Simulation summary

Within MACE-MPA-0 (machine-learned potential), Al3NiRh2Zr2Hf (Amm2, #38) is found to have a formation energy of -0.80 eV/atom. Within MS0, a (001) surface slab of NiY2Si2 (slab thickness of about 9 Å, surface indexed in the ordered cell) is found to have a work function of 2.91 eV. Neutral Ni on the Sn site (Ni(Sn)) (6-fold site) in Sn4Ni3 (R-3m, #166) (in the tin-rich limit, using a cell of 28 atoms) was studied in r2SCAN+SOC (remark: doubtful: it includes the strain energy of another functional's geometry), where its formation energy equals 2.57 eV. Within DFT-PBEsol, L10 RhV is found to have a volume of 13.2 Å³/atom. Experimentally, it has a volume of 13.58 Å³/atom (diffraction). Ni5Sb2 (P-1, #2) was studied in DFT (r2SCAN), where its lattice constant a equals 5.402 Å, its lattice constant b equals 6.077 Å and its lattice constant c equals 6.961 Å. A neutral Ti vacancy defect (Vac(Ti)) (site 4 of 4) in Pt4Ti4GeSi3 (R3m, #160) (36-atom supercell, referenced to the pure elements) was studied in DFT-PBEsol, where its formation energy equals 4.53 eV. ZrHf2C2N (P-3m1, #164) was studied in PET-OMat-S (machine-learned potential), where its lowest optical phonon at the zone centre (negative if imaginary) equals 94.78 cm⁻¹. A neutral F interstitial in Rb2NaRhBr6 (P-3m1) (30-atom cell, from the pure elements) was studied in SCAN+rVV10 (remark: doubtful: it includes the strain energy of another functional's geometry), where its formation energy equals -0.98 eV. Within DFT-PBEsol, Si replacing P (Si(P)) in Au2Ba4AsP (P2/m, #10) (sublattice concentration 1/4) is found to have a net spin moment of the cell of 1 μB and a largest spin moment on one atom of 0.568 μB. Within DFT (r2SCAN), a neutral O vacancy defect (Vac(O)) (next to 1 Si) in Hf2GeSiO8 (C2, #5) (24-atom host supercell) is found to have a largest shift of a host atom of 0.202 Å. Within DFT-PBEsol, the (11-20) surface of Eu2H3Br (P-3m1) (5.9 Å film) is found to have a net magnetic moment of 2.33 μB/atom. Within hybrid DFT (HSE06), a neutral N vacancy defect (Vac(N)) (next to 1 In and 5 Sc) in In3Sc5N8 (Cmmm, #65) (32-atom host supercell) is found to have a calculated widest gap near the Fermi level of 1.254 eV and a calculated gap between filled and empty levels of 0.000 eV. Within DFT-PBEsol, Pd2GdGe2 (Fmmm, #69) is found to have a lattice constant a of 5.973 Å, a lattice constant b of 5.962 Å, a lattice constant c of 10.11 Å, a density of 9.509 g/cm³, a mean distance to the nearest neighbour of 2.608 Å and a mean distance from Ge to its 5 nearest neighbours of 2.474 Å. Within DFT-PBEsol, Al2GaN2P (P3m1, #156) is found to have a formation energy of -0.70 eV/atom. Within DFT-PBEsol, Mo replacing W (Mo(W)) (next to 1 V and 7 W) in W7V2 (P-3m1, #164) (sublattice concentration 1/28) is found to have a density of states within about 0.4 eV of the Fermi level of 0.441 states/eV per atom. A (11-20) surface slab of RhLaGe (slab thickness of about 8 Å, surface indexed in the ordered cell) was studied in DFT-PBEsol, where its lattice constant a equals 7.358 Å, its lattice constant b equals 8.296 Å, its mean distance to the nearest neighbour equals 2.591 Å and its height between the outermost atoms equals 6.860 Å.